Computed values

We ran r²SCAN on Ho$_{4}$Ag$_{2}$O$_{7}$ (space group No. 12) and found that its volume is 15.6 Å³/atom.
When Rb$_{5}$Hf$_{24}$Cl$_{29}$ (space group No. 12) is calculated with r2SCAN+rVV10, the volume is 24.6 Å³/atom.
We ran r2SCAN+rVV10 on TlAsS$_{3}$ (space group No. 71) and found that its volume is 25.3 Å³/atom.
Experiment gives SbO(AsO4) (P212121) a volume of 14.04 Å³/atom (diffraction). We ran r2SCAN+rVV10 on SbO(AsO$_{4}$) (space group No. 19) and found that its volume is 14.0 Å³/atom.
When Cs2Sc5Cu6Sn6 (space group P3m1) is calculated with r2SCAN+rVV10, the volume is 25.0 Å³/atom.
When NaBiS$_{2}$ (space group No. 141) is calculated with r2SCAN+rVV10, the volume is 22.9 Å³/atom.
We ran r²SCAN on Ba$_{5}$Ni$_{2}$Bi (space group No. 140) and found that its volume is 37.7 Å³/atom.
We ran r²SCAN on Ca$_{6}$MgCu$_{22}$ (space group No. 107) and found that its volume is 16.0 Å³/atom.
We ran r²SCAN on Ca$_{7}$GdOF$_{15}$ (space group No. 187) and found that its volume is 11.9 Å³/atom.
When V$_{4}$O$_{5}$ (space group No. 87) is calculated with HSE, the volume is 10.0 Å³/atom.
When Lu2InSi2 (space group P4/mbm) is calculated with r²SCAN, the volume is 20.2 Å³/atom.
When La2YbAlBr3 (space group P4/mmm) is calculated with r2SCAN+rVV10, the volume is 32.1 Å³/atom.
We ran OFR2 on Pt$_{8}$Ga$_{2}$AlGe$_{5}$ (space group No. 6) and found that its volume is 16.0 Å³/atom.
We ran r2SCAN+rVV10 on PdTeSe (space group P3m1) and found that its volume is 22.0 Å³/atom.
We ran r2SCAN+U on FeOF (space group No. 26) and found that its volume is 12.0 Å³/atom.
When Hg(HF)(OH)F (space group P21) is calculated with r2SCAN+rVV10, the volume is 11.2 Å³/atom.
We ran HSE on CdBe$_{2}$S$_{3}$ (space group No. 36) and found that its volume is 17.2 Å³/atom.
We ran r²SCAN on Li$_{2}$Gd$_{4}$Bi$_{8}$O$_{19}$ (space group No. 5) and found that its volume is 17.3 Å³/atom.
We ran r²SCAN on Cu$_{2}$ZnSiTe$_{4}$ (space group No. 82) and found that its volume is 26.6 Å³/atom.
We ran r²SCAN on LiMg$_{3}$Pd$_{8}$Sn$_{4}$ (space group No. 221) and found that its volume is 16.4 Å³/atom.
When Y7Ni8AlF40 (space group P2) is calculated with r2SCAN+U, the volume is 13.9 Å³/atom.
We ran r²SCAN on OsAsS (space group No. 4) and found that its volume is 16.8 Å³/atom.
When LiAuSc$_{6}$I$_{12}$ (space group No. 148) is calculated with r2SCAN+rVV10, the volume is 32.5 Å³/atom.
Experimentally, ZrTc2 (P63/mmc) has a volume of 17.01 Å³/atom (diffraction). When ZrTc2 (space group Fd-3m) is calculated with r²SCAN, the volume is 17.0 Å³/atom.